compound & symmetry & case & method & result & measured \\
\hline
galena (PbS) & - & - & SevenNet-0 (machine-learned potential) & longitudinal sound speed in the polycrystalline material 3.304 km s⁻¹; shear sound speed (polycrystalline) 1.764 km s⁻¹; Debye temperature from elastic wave velocities 195.2 K & longitudinal speed of sound = 3450 m/s (300 K, ultrasonic pulse-echo), transverse speed of sound = 2.05 km/s (from the shear modulus and density), Debye temperature = 225 K (NaCl type, calorimetric) \\
MnNbCo$_{4}$ & F-43m, No. 216 & 1/1 superlattice & MACE-MPA-0 (machine-learned potential) & volume 12.4 A^3/atom & - \\
CuHg$_{2}$GaSe$_{4}$ & I-42m, No. 121 & - & SevenNet-0 (machine-learned potential) & volume 26.4 A^3/atom & - \\
TaW & Pm-3m & - & PET-MAD-S 1.6 (machine-learned potential) & volume 16.9 A^3/atom & - \\